compound, symmetry, system, theory, remark, calculated band gap E_g [eV], experiment
RbC2O2, P4/mmm, -, HSE06, -, 3.56, -
ZrLuTlF10, P21, -, HSE06, -, 5.33, -
MgCaTe2, R-3m, -, HSE06, -, 2.39, -
magnesium tetraphosphide, P21/c, -, HSE06, -, 1.16, -
PbAgCl3, R3c, -, HSE06, -, 4.19, -
BeCaSiO4, I-4, -, HSE06, -, 7.47, -
CuAg3Br4, P-43m, -, DD-r²SCANH with spin-orbit coupling, -, 2.72, -
SiH2, C2/m, -, r²SCAN+rVV10, -, 3.01, -
Na2HfF6, P-31m, -, r2SCAN, -, 8.36, -
Ni3ScB2, Imma, -, r2SCAN, -, 0.00, -
Mo2ZnMgO8, C2/m, -, r2SCAN, -, 3.92, -
KCdAs3O6, R3, -, GW (G₀W₀@r²SCAN), -, 5.19, -
ordered K0.5Na0.5Te, P63/mmc, -, HSE06 with spin-orbit coupling, -, 0.83, -
potassium amide, P21/m, -, HSE06, -, 3.68, -
Ho2BaO4, Pnma, -, HSE06, 4f levels left out, 4.77, -
Ca2ZnWN4, I-4, -, HSE06, -, 3.92, -
KVO3, Pbcm, -, HSE06, -, 4.65, "band gap 3.1 eV (powder, 295 K, diffuse reflectance)"
sodium yttrium sulfide, R-3m, -, HSE06, -, 3.23, "NaYS2 (R-3m): band gap 4.01 eV (doped, band edge in photoluminescence excitation)"
behoite (beryllium hydroxide), -, -, r²SCAN+D3, -, 5.99, -
SnTl2I4, Pbam, -, HSE06 with spin-orbit coupling, -, 2.34, -
cesium bromodiiodide, R3m, -, r²SCAN+rVV10, -, 1.86, -
SnThCl8, C2, -, r²SCAN+rVV10, -, 2.18, -
double perovskite Ba2ScNbO6, Fm-3m, -, HSE06, -, 4.23, -
Ba2ZrSi2O8, P4bm, -, GW (G₀W₀@r²SCAN), -, 7.09, -
wurtzite zinc(II) selenide, -, -, GW (G₀W₀@r²SCAN), -, 2.77, "band gap 2.8 eV (wurtzite, 0 K, direct)"
ordered Cs1.5Na1.5As, R-3m, -, G0W0 with spin-orbit coupling, -, 1.09, -
Bi5Sr, P4/mmm, -, r2SCAN, -, 0.00, -
InTeCl, P21/c, -, DD-RSH-CAM with spin-orbit coupling, -, 2.87, -
CsGeIBr2, Cmcm, -, HSE06, -, 1.07, -
Zn4BAsO4, I-4, -, DD-r²SCANH with spin-orbit coupling, -, 2.17, -
Hg3Sb2F12, P-1, start: r²SCAN, GW (G₀W₀@r²SCAN), -, 4.61, -
TiMgRb2O4, Cc, -, HSE06, -, 5.58, -